We ran PBEsol on the point defect V_Pd^{×} in Co3PdNi3 in R3, #146 (28 atoms per supercell) and found that its electronic density of states near the Fermi level (within about 0.4 eV) is 1.205 states/eV per atom, its spin polarisation of the electronic states near the Fermi level is -63.96 %, its total magnetic moment per cell is 28.92 μB and its maximum atom-resolved spin moment is 1.786 μB. When Bi2OS2 in Cmc21 is calculated with evGW0@PBEsol, the calculated bandgap energy is 1.93 eV. Experimentally, Bi2OS2 (P4/nmm) has an optical gap of 0.99 eV (from a Tauc plot that assumes a direct transition, at an unstated temperature, by diffuse reflectance, on a powder). When the (100) surface of Sc2S2Se in Immm (11.1 Å film) is calculated with HSE12s (remark: doubtful: it includes the strain energy of another functional's geometry), the surface energy γ is 1.05 J m⁻². When Hf7ZrC4S2O2 in Pm is calculated with OFR2 (remark: doubtful: it includes the strain energy of another functional's geometry), the mixing energy relative to Zr4C2SO and Hf4C2SO in the R-3m structure is -3.099 meV per atom. We ran r2SCAN on CdZnHg2Se3Te in Cm and found that its isotropic shear modulus μ (Hill approximation) is 16.68 GPa, its Young's modulus (Voigt–Reuss–Hill average) is 45.04 GPa, its maximum zone-centre phonon frequency ω_max of the modelled cell is 192.3 cm⁻¹, its mixing energy relative to CdHg3Se3Te and CdZn3Se3Te in the R3m structure is 3.847 meV per atom, its VRH Poisson's ratio is 0.350 and its longitudinal wave velocity of the polycrystalline aggregate is 3.275 km/s. We ran HSE06 on NbPt2Pd6 in C2/m (remark: doubtful: it includes the strain energy of another functional's geometry) and found that its formation energy is -0.41 eV per atom. When MgCN2 in P6_3/mmc, #194 is calculated with PBEsol, the volume per atom is 10.9 Å^3/atom. We ran r2SCAN on Ta5Rh in P4/mmm, #123 and found that its a is 3.255 Å and its lattice parameter c is 9.762 Å. We ran HISS on the (010) surface of GaAlAsSb in Pmm2 (6.3 Å film) and found that its calculated bandgap energy is 0.64 eV. We ran r2SCAN on Pd13In3 in Amm2, #38 and found that its electronic density of states near the Fermi level (within about 0.4 eV) is 0.753 states/eV per atom. When a (11-20)-oriented surface of HgGeS in P3m1, #156 (t_film = 5.3 Å) is calculated with r2SCAN, the ionisation energy is 5.56 eV. We ran r2SCAN on a (110)-oriented surface of IrNi3CuAl5 in P4mm, #99 (t_film = 6.2 Å) and found that its work function φ is 4.84 eV. When FeCuAl in P4/nmm, #129 is calculated with r2SCAN, the volume per atom is 12.3 Å^3/atom. When Cr23C6 in Fm-3m, #225 is calculated with TPSS, the electronic density of states near the Fermi level (within about 0.4 eV) is 0.842 states/eV per atom. We ran MS0 on a neutral In-on-Sb antisite (site 1 of 3) in In3Al4As4Sb3 in Cm (42-atom cell) (remark: doubtful: the moment doesn't fit the electron count, so bands are partly filled on this k-mesh) and found that its total magnetic moment per cell is 1.113 μB and its maximum atom-resolved spin moment is 0.158 μB. When Heusler TiPd2Sn in Fm-3m, #225 is calculated with HSE06, the electronic density of states near the Fermi level (within about 0.2 eV) is 0.426 states/eV per atom and the mean Fermi velocity ⟨v_F⟩ is 4.823 10⁵ m/s.